Computed values

Task: estimate the HSE06@PBE result for lanthanum lutetium oxide (P3m1, No. 156) (+1.2% equibiaxial strain in (0001)).
Answer: calculated minimum direct band gap 5.991 eV
In experiments on LaLuO3 (Pnma), the optical gap is 5.6 eV (at an unstated temperature, on a single crystal).

Q: What does HSEsol give for SnGeTi₂O₈ (P3, No. 143) (at 6 GPa)?
A: The calculated bandgap energy is 5.4 eV.

Task: estimate the r2SCAN result for NiAs-type titanium monosulfide (+2.25% equibiaxial strain in (0001)).
Answer: softest optical mode frequency at q = 0 (negative if unstable) 236.2 1/cm

Task: estimate the LDA result for TaNbO₅ (Pm, No. 6) (+2% (010) biaxial strain, out-of-plane dimension fixed) (remark: doubtful).
Answer: harmonic average of the effective mass of holes over crystal directions 2.085 m_0

Q: What does PET-OMAD-S (machine-learned potential) give for YScInN₃ (P3m1, No. 156)?
A: The atomic volume is 13 Å3/atom.

Q: What does PBEsol give for Cs₂Sn₂Cl₃Br₃ (P4mm, No. 99) (+1.6% equibiaxial strain in (110))?
A: The atomic volume is 37 Å3/atom.

Task: estimate the revPBE result for W₂GeSi (P6̄m2, No. 187).
Answer: E_f 0.1 eV per atom

Q: What does PET-OMAD-S (machine-learned potential) give for TiWTa2 (C2/c)?
A: The E_f is 0.0 eV per atom.

Task: estimate the PET-OMat-S (machine-learned potential) result for TaNb₃Co₈ (R3m, No. 160) (+1% equibiaxial strain in (0001)).
Answer: atomic volume 13 Å3/atom

Task: estimate the PBE result for In3Al3As2Sb4 (Cm) (+0.75% uniaxial strain along [001]).
Answer: atomic volume 31 Å3/atom

Q: What does RPBE give for lithium niobate (Pna2₁, No. 33)?
A: The calculated bandgap energy is 3.2 eV.
When LiNbO3 (trigonal, R3c) is measured, the band gap is 4.0 eV.

Q: What does PBEsol give for GeSi₂O₆ (C222, No. 21) (-0.8% equibiaxial strain in (001))?
A: The atomic volume is 14 Å3/atom.